Formula & Space group & Theory & ε$_{s}$ & experiment \\
\hline
thortveitite-type Mn$_{2}$P$_{2}$O$_{7}$ & - & GGA-PBEsol & 11.6 & static permittivity = 7.34 (powder, microwave dielectric measurement) \\
α-BiB3O6 & C2 & r2SCANh & 8.4 & static permittivity = 13.8 (α, single crystal, 298 K, component eps33, constant stress) \\
NaI & Fm-3m & r2SCAN+D3 & 6.5 & static permittivity = 7.28 (NaCl type) \\
wurtzite GaN & P63mc & r2SCAN+D3 & 9.8 & static permittivity = 9 (wurtzite) \\